Simulation summary

Within DFT (PBEsol), MnRh₆CdIn₄ (Cmmm) is found to have a calculated band gap Eg of 0.00 eV.
Within HSE06 hybrid DFT, the (010) surface plane of V₅Ir (Cmmm) (18.7 Å thick film) is found to have a calculated band gap Eg of 0.00 eV.
The (112̄0) surface plane of ZrAgAl (P6̄m2) (11.2 Å thick film) was studied in DFT-LDA, where its calculated band gap Eg equals 0.00 eV.
Within r2SCAN+rVV10, the (010) surface plane of LaCrOSe₂ (C2/m) (3.9 Å thick film) is found to have a calculated band gap Eg of 0.00 eV.
Within r2SCAN meta-GGA, the (100) surface plane of Ga₂Al₃As₃Sb₂ (Imm2) (8.3 Å thick film) is found to have a calculated band gap Eg of 0.97 eV.
A sheet of La2GeI2 (P-3m1) (1 layer) was studied in PBEsol+D3, where its calculated band gap Eg equals 0.33 eV.
The (112̄0) surface plane of Mg₂CuAl (P6₃/mmc) (10.9 Å thick film) was studied in HSE06 hybrid DFT, where its calculated band gap Eg equals 0.00 eV.
Within r2SCAN meta-GGA, Rh₄Ni₃PtGe₄ (P4̄3m) is found to have a calculated band gap Eg of 0.00 eV.
Within DFT (PBEsol), CsRb₃Cd₂Sn₂Te₈ (P222) is found to have a calculated band gap Eg of 0.73 eV.
La₂ScInO₆ (P2₁/c) was studied in DFT (PBEsol), where its calculated band gap Eg equals 3.69 eV.
Within HSE06 hybrid DFT, the (110) surface plane of Ca₅Ag (P4/mmm) (8.0 Å thick film) is found to have a calculated band gap Eg of 0.00 eV.
Within DFT (PBEsol), the (100) surface plane of K₃F₂Br (Immm) (10.7 Å thick film) is found to have a calculated band gap Eg of 3.60 eV.
A two-dimensional crystal of SbAt₃ (R3̄) (layer count 1) was studied in HSE06+D3(BJ), where its calculated band gap Eg equals 2.24 eV.
Within r2SCAN meta-GGA, a slab model of the (110) surface of LaPtAs (~7 Å thick, indexed on the ordered crystal's axes, outermost La replaced by Eu) is found to have a calculated band gap Eg of 0.00 eV.
Within DFT-LDA, a slab model of the (001) surface of MgZrSn (~8 Å thick, indexed on the ordered crystal's axes, outermost Sn replaced by Ge) is found to have a calculated band gap Eg of 0.00 eV.
Within r2SCAN+D3(BJ), the (001) surface of HfS2 (Fd-3m) (7.7 Å film) is found to have a calculated band gap Eg of 1.04 eV. As measured, bulk HfS2 (phase not stated) has a band gap of 1.96 eV (single crystal, 298 K, indirect, E perpendicular to c, optical transmission).
MgCd₃SeTe₃ (P3m1) was studied in r2SCAN+D4, where its calculated band gap Eg equals 1.05 eV.
Within LAK, Sr₂HfTe₄ (Pbam) is found to have a calculated band gap Eg of 0.79 eV.
A (100) film of CaRuSn (about 9 Å thick (on the ordered crystal's own axes), with Cd for the outermost Ca) was studied in HSE06 hybrid DFT, where its calculated band gap Eg equals 0.00 eV.
Within HSE06+D3, a two-dimensional crystal of Bi₃Sb₃S₄Te₅ (P1) (thickness of 2 layers) is found to have a calculated band gap Eg of 0.71 eV.
Within HSE06 hybrid DFT, the (101̄0) surface plane of CrPdP (P6̄2m) (5.5 Å thick film) is found to have a calculated band gap Eg of 0.00 eV.
Within DFT-LDA, a slab model of the (001) surface of Ag₈Zn₂Ga (~12 Å thick, indexed on the ordered crystal's axes, outermost Ag replaced by Au) is found to have a calculated band gap Eg of 0.00 eV.
VFe₃ (Fmmm) was studied in optB88-vdW (remark: doubtful), where its calculated band gap Eg equals 0.00 eV.
The (100) surface plane of Ag₂GeS₃ (Imm2) (5.7 Å thick film) was studied in WC, where its calculated band gap Eg equals 1.06 eV. Experimentally, bulk Ag2GeS3 (Cmc21) has a band gap of 2.04 eV (powder, UV-vis diffuse reflectance).